Stillinger-Weber (force field) gives monoclinic CdZnS2 (space group Cm) a volume of 22 Å³/atom.

SevenNet-l3i5+D3(BJ) (machine-learned potential) gives orthorhombic MgGeN2 a volume of 12 Å³/atom.

CHGNet 0.3.0 (machine-learned potential) gives β-Sn (space group I41/amd) a volume of 30 Å³/atom. As measured, Sn (I41/amd) has a volume of 27.05 Å³/atom (diffraction).

PET-OMat-S+D3(BJ) (machine-learned potential) gives WSSe (space group Cm) a volume of 19 Å³/atom.

LDA gives trigonal Al5Cu2Ni2Pt (space group P3m1) a volume of 14 Å³/atom.

MACE-MPA-0 (machine-learned potential) gives tetragonal SiC3 (space group P-4m2) a volume of 8 Å³/atom.

PET-OMAD-S (machine-learned potential) gives tetragonal Ba2Te3 (space group I41md) a volume of 36 Å³/atom.

PET-OMat-S (machine-learned potential) predicts that rutile-type MgH2 has a volume of 10 Å³/atom. Experimentally, it has a volume of 10.27 Å³/atom (diffraction).